Compound	Symmetry	Case	Theory	Volume [Å³/atom]	measured
Si4GeC3	P-43m	+2% biaxial strain in the (001) plane	CHGNet 0.3.0 (machine-learned potential)	12.8	-
Pd2Si	Pnnm	at 15 GPa	PET-MAD-S 1.6 (machine-learned potential)	12.9	Pd2Si (P-62m) at ambient pressure: volume 13.94 Å³/atom (diffraction)
Li2ZnGe	F-43m	-	LAK	14.5	volume 14.28 Å³/atom (diffraction)
Nb1 O4 Ta1	Cmmm, no. 65	at 4 GPa	PET-OMat-S (machine-learned potential)	12.0	-
Ge1 In2 O7 Si1	Cm, no. 8	-1% uniaxial strain along [010]	SevenNet-l3i5 (machine-learned potential)	12.9	-
Sn2Si4CGe5	P3m1	-	PET-OMat-S (machine-learned potential)	22.3	-
N1 V2	P-3m1, no. 164	-	PBE	10.7	-
Cd1 In2	I4/mmm, no. 139	-	PBEsol	24.6	-
Nb1 O8 Sn2 Zr1	P-4m2, no. 115	-	PBEsol	11.2	-
HfPtSi	F-43m	+3% uniaxial strain along [001]	PET-OMAD-S+D3(BJ) (machine-learned potential)	18.0	unstrained HfPtSi (Pnma): volume 15.91 Å³/atom (diffraction)
S1 Se3 W2	C2/m, no. 12	-	GFN1-xTB (tight binding)	18.4	-
Mo2 W1	P-3m1, no. 164	+2.4% biaxial strain in the (0001) plane	EAM (force field)	16.2	-
Se1 Sn3 Te2	P-3m1, no. 164	-0.75% biaxial strain in the (0001) plane	WC	29.1	-
antifluorite K₂Te	-	-	r2SCAN	45.7	volume 45.15 Å³/atom (diffraction)
O3 Sr1 Ti1	P4mm, no. 99	-	MACE-MPA-0 (machine-learned potential)	12.3	O3 Sr1 Ti1 (Pm-3m): volume 11.85 Å³/atom (diffraction)
Ge1 O8 Zr3	I-42m, no. 121	+0.8% biaxial strain in the (001) plane	PET-OMat-S (machine-learned potential)	11.4	unstrained Ge1 O8 Zr3 (I-42m): volume 10.91 Å³/atom (diffraction)